* Sn$_3$SiGe$_4$ (space group No. 156): revPBE electronic density of states near the Fermi level (within about 0.2 eV) 0.174 states/eV per atom
* In2PI (space group P-6m2), at 4 GPa: revPBE calculated bandgap 0.00 eV
* orthorhombic tridymite (silicon dioxide) (space group No. 20), +1.5% biaxial strain in the (001) plane: DFT-PBEsol mean atomic volume 15.9 Å³/atom; vs experiment: unstrained SiO2 (C2221): volume = 15.08 Å³/atom (diffraction)
* PbCaHf$_2$O$_6$ (space group No. 123), at 1.5 GPa: DFT-PBEsol lattice parameter along the a axis 5.761 angstrom, c 4.072 angstrom, theoretical density 8.603 g/cm3, mean distance to the closest neighbouring atom 2.202 angstrom, shortest bond length from Ca to its first coordination sphere 2.849 angstrom, largest Ca–ligand distance in the first coordination shell 2.881 angstrom